{"compound": "KSrCO3F", "space_group": "P-6m2", "system": "(11-20) surface, 13.1 Å film", "method": "HSE06@PBE", "computed energy band gap [eV]": 5.3, "experiment": "bulk KSrCO3F (P-6m2): optical gap 6.36 eV (single crystal, UV transmission cut-off wavelength)"}
{"compound": "Ga3AlAs2Sb2", "space_group": "P3m1", "system": "(11-20) facet, 4.2 Å film", "method": "PBE+D3", "computed energy band gap [eV]": 1.6}
{"compound": "Na4TeO5", "space_group": "P-1", "method": "GGA-PBEsol", "computed energy band gap [eV]": 1.9}
{"compound": "MgZnSe2", "space_group": "R3m", "system": "(11-20) surface, 12.4 Å film", "method": "LDA", "computed energy band gap [eV]": 1.8}